Computed values

Formula; Symmetry; Case; Functional; Remark; Theoretical lowest direct band-gap energy E_dir [eV]; experimental value
SiSbTe3; R-3; sheet, 2 layers; rVV10; -; 0.913; bulk SiSbTe3 (R-3): band gap 0.6 eV (powder, optical absorption edge)
SiGe; P21/m; (010) surface, 3.9 Å film, hydrogen-capped; HISS; -; 3.137; -
Sc2Zr2O7; C2/m; (110) surface, 15.8 Å film; HSE; doubtful: the cells may differ in a second way, such as a distortion that only some of them made, so their differences needn't come from the stated change; 5.558; -
InCa3N3(001) slab; Cmcm; t_film = 10.0 Å; HISS; -; 1.536; -
SrBaSbI; R3m; -; HSE; -; 1.913; -
CsCaSbCl6; P312; (11-20) surface, 10.5 Å film; optPBE-vdW; -; 3.182; -
SrCuBiSe3; P21/m; (010) surface, 6.1 Å film; GGA-PBEsol; -; 0.878; -
BiCa2Sb(11-20) slab; R3m; t_film = 9.8 Å; HSE; -; 0.254; -
B3NPAs(010) slab; Cm; t_film = 7.4 Å; HSE; -; 2.021; -
Y2RbCsSe4; P-6m2; -; N12-SX; -; 3.612; -
YAgS2; C2; -; HISS; -; 3.746; -
BiSO3F(010) slab; P2_1/m; t_film = 14.2 Å; HSE; -; 4.287; -